Task: estimate the PBEsol result for hcp Cu (P6_3/mmc).
Answer: volume 11 Å³ per atom
When Cu (Fm-3m) is measured, the volume is 11.81 Å³/atom (diffraction).

Q: What does r2SCAN give for Fe1 O6 Pb1 Te1 (P312)?
A: The volume is 13 Å³ per atom.

Q: What does SevenNet-0 (machine-learned potential) give for Al4 Cu1 Pt2 (R-3m)?
A: The volume is 15 Å³ per atom.

Task: estimate the PBEsol result for Cs2 F5 K1 O1 Sn1 (I4mm).
Answer: volume 19 Å³ per atom

Q: What does r2SCAN give for Ba1 Pt2 Si2 Sr1 (P-6m2)?
A: The volume is 24 Å³ per atom.

Task: estimate the PET-OMAD-S (machine-learned potential) result for Hf1 Mo3 N4 (C2/m) ([001] axis strained uniaxially by -1%).
Answer: volume 10 Å³ per atom

Q: What does AM05 give for Al5 B1 P6 (C2/m)?
A: The volume is 15 Å³ per atom.

Q: What does PET-MAD-S 1.6 (machine-learned potential) give for Al1 Ga6 N6 Sb1 (R3m)?
A: The volume is 13 Å³ per atom.

Task: estimate the r2SCAN result for FeCo2B4 (Immm).
Answer: volume 8 Å³ per atom

Task: estimate the r2SCAN result for Cl3 Cr1 (Pm-3m) (remark: not the ground state).
Answer: volume 26 Å³ per atom
Measurements on Cl3 Cr1 (P3212) find a volume of 22.60 Å³/atom (diffraction).

Task: estimate the PET-OMat-S (machine-learned potential) result for H6 Li1 Mn1 Rb2 (P-3m1).
Answer: volume 15 Å³ per atom

Task: estimate the HSE06 result for Cr9 W4 (R-3m) (under biaxial strain of -2.4% in the (0001) plane).
Answer: volume 12 Å³ per atom

Task: estimate the LDA result for Ga2 La1 (P6/mmm) ([1-100] axis strained uniaxially by -2%).
Answer: volume 22 Å³ per atom
As measured, unstrained Ga2 La1 (P6/mmm) has a volume of 23.79 Å³/atom (diffraction).

Task: estimate the PBEsol result for Mg1 Pb3 Sn1 Te5 (R3m) ([11-20] axis strained uniaxially by -3%).
Answer: volume 31 Å³ per atom

Task: estimate the r2SCAN+SOC result for AgAlS2 (Pna21) (-1.5% uniaxial strain along [001]).
Answer: volume 21 Å³ per atom
Experimentally, unstrained AgAlS2 (P3m1) has a volume of 18.14 Å³/atom (diffraction).

Q: What does PBEsol give for H4 Ni1 Rb2 (I4/mmm)?
A: The volume is 19 Å³ per atom.

Task: estimate the vdW-DF3-opt2 result for In5 Zn1 Zr4 (P4/mmm).
Answer: volume 21 Å³ per atom

Task: estimate the PET-OMAD-S (machine-learned potential) result for In3 Lu3 S4 Se2 (P1).
Answer: volume 24 Å³ per atom

Q: What does PET-OMat-S (machine-learned potential) give for B1 Fe2 Pd1 (Cmcm)?
A: The volume is 11 Å³ per atom.

Task: estimate the HISS result for ScPt5Sb (P4/mmm).
Answer: volume 17 Å³ per atom

Q: What does HSE06+D3(BJ) give for C8H6O2 (P2_1/c)?
A: The volume is 10 Å³ per atom.

Task: estimate the HSE03 result for Pd5 Ti3 (P4/mmm) ([100] axis strained uniaxially by +1.2%).
Answer: volume 15 Å³ per atom

Q: What does PET-MAD-S 1.6+D3(BJ) (machine-learned potential) give for As3 Ga1 In3 P1 (Cm)?
A: The volume is 26 Å³ per atom.

Task: estimate the HSE06 result for Ti2PtAl3 (R-3m).
Answer: volume 16 Å³ per atom